Calculated properties

| crystal | symmetry | theory | mean atomic volume [A^3/atom] | observed |
|---|---|---|---|---|
| KLiHfS<sub>3</sub> | Cmcm | r²SCAN+rVV10 | 21.2 | - |
| MgPd<sub>2</sub>Si | Fm-3m | DFT (r2SCAN) | 14.3 | - |
| Sr<sub>2</sub>ScAsO<sub>6</sub> | Fm-3m | DFT (r2SCAN) | 11.9 | - |
| GeNbS2 | P63/mmc | DFT (PBE) | 19.8 | - |
| LiTeF5 | C2 | DFT (r2SCAN) | 14.8 | - |
| CsMoO<sub>3</sub>(IO<sub>3</sub>) (cesium molybdenyl iodate) | Pna2<sub>1</sub> | DFT (r2SCAN) | 17.2 | - |
| BeAl<sub>2</sub>C<sub>2</sub> | P6<sub>3</sub>/mmc | DFT (r2SCAN) | 10.1 | - |
| perovskite sodium magnesium hydride | - | r²SCAN+rVV10 | 10.9 | volume = 11.39 Å³/atom (diffraction) |